Computed values

[r2SCAN] Zr₂Ti₂Cr₃N₇ (R3m, #160): ΔE_f = -1.4 eV per atom
[r2SCAN] Y4SiGeTe2 (Cmmm): density of states N(E) averaged over approximately E_F ± 0.4 eV = 0.259 states/eV per atom, total energy with respect to the P2/m-ordered phase = 110.5 meV/atom
[r2SCAN] SrAl2P2 (P63/mmc): effective mass of electrons = 0.41 m_0
[optB88-vdW] Mg₂Si (dimagnesium silicide) (Fm3̄m, #225), +0.8% [111] uniaxial strain (remark: without LO-TO splitting): top zone-centre optical mode = 275 cm-1; vs experiment: unstrained Mg2Si (Fm-3m): highest zone-centre phonon 266.9 cm⁻¹ (300 K, infrared-active TO mode)